## ordered Mg0.25Zn0.75O [I4/mmm, No. 139]
DFT-r2SCAN results
computed band gap: 1.99 eV
expt.: Mg0.25Zn0.75O (alloy, wurtzite, P63mc): band gap = 3.8 eV (film, 300 K, optical absorption)

## NaOsOCl4 [C2/m, No. 12], two-dimensional crystal, 1L
HSE06+D3(BJ) results
computed band gap: 0.00 eV